Computed values

We ran DFT (r2SCAN) on MgVRh2 (space group Fm-3m, no. 225) and found that its net magnetization is 0.24 μB/atom.

We ran DFT (r2SCAN) on Ti2Rh (space group I4/mmm, no. 139) and found that its a is 3.053 Å, its c-axis length is 9.827 Å, its mass per unit volume is 7.204 g cm⁻³ and its average nearest-neighbour interatomic distance is 2.680 Å. As measured, it has a = 3.06, c = 9.81 Å (MoSi2 type, alloy with 30 at.% Rh). As measured, Ti2Rh (phase not stated) has a density of 6.76 g/cm³.

When MgSb2O6 (space group P-31m, no. 162) is calculated with HSE06+BSE, the n at 589 nm including e–h interaction is 1.916. In experiments on MgSb2O6 (bystromite, P42/mnm), the refractive index is 1.885 (at 589 nm).

We ran DFT (r2SCAN) on Ni5Cu3 (space group Cmmm, no. 65) and found that its formation enthalpy is 0.06 eV atom⁻¹.

We ran HSEsol on MoMn2Al5 (space group I4/mmm, no. 139) (-4.5% uniaxial strain along [100]) and found that its theoretical bandgap is 0.00 eV.

When FeIr2 (space group P21/m, no. 11) is calculated with DFT (r2SCAN), the theoretical bandgap is 0.00 eV.

When ordered FrBr0.2Cl0.2I0.6 (space group P1, no. 1) (P1 order with 40% unlike pairs) is calculated with r²SCANh, the theoretical bandgap is 4.59 eV.

We ran DFT (r2SCAN) on MnFeSn (space group Pnma, no. 62) (-3.6% biaxial strain in the (001) plane, other dimensions held) and found that its net magnetization is 1.79 μB/atom.

We ran hybrid DFT (HSE06) on LiC2O2 (space group C2/m) and found that its formation enthalpy is -1.13 eV atom⁻¹.

When V2Co3Pt (space group C2, no. 5) is calculated with SOGGA11, the formation enthalpy is -0.26 eV atom⁻¹.

When W2Pd3Pt3 (space group C222, no. 21) is calculated with hybrid DFT (HSE06), the theoretical bandgap is 0.00 eV.

When anatase (TiO2) (+1.12% shear strain between [001] and [100]) is calculated with optB88-vdW, the CBM effective mass is 0.59 m_e. As measured, unstrained TiO2 (anatase, I41/amd) has an electron mass of 1 m_e (smallest effective mass, slightly oxygen-deficient).

We ran DFT (r2SCAN) on HfCoGe (space group Pnma, no. 62) (+2.4% biaxial strain in the (001) plane) and found that its a is 6.599 Å, its lattice constant b is 3.980 Å, its c-axis length is 6.976 Å, its mass per unit volume is 11.24 g cm⁻³, its average nearest-neighbour interatomic distance is 2.499 Å and its minimum first-shell coordination distance d_min of Co is 2.398 Å.

We ran DFT-PBEsol on Pb4S3 (space group R-3m, no. 166) and found that its volume per atom is 26.3 Å³ per atom.

We ran DFT (r2SCAN) on fluorite-type CoSi2 (space group Fm-3m, no. 225) and found that its volume per atom is 12.5 Å³ per atom. Experiment gives CoSi2 (Fm-3m) a volume of 12.87 Å³/atom (diffraction).

When Zn2Sc2S2Se3 (space group P-3m1, no. 164) is calculated with PET-MAD-S 1.6+D3(BJ) (machine-learned potential), the formation enthalpy is -1.21 eV atom⁻¹.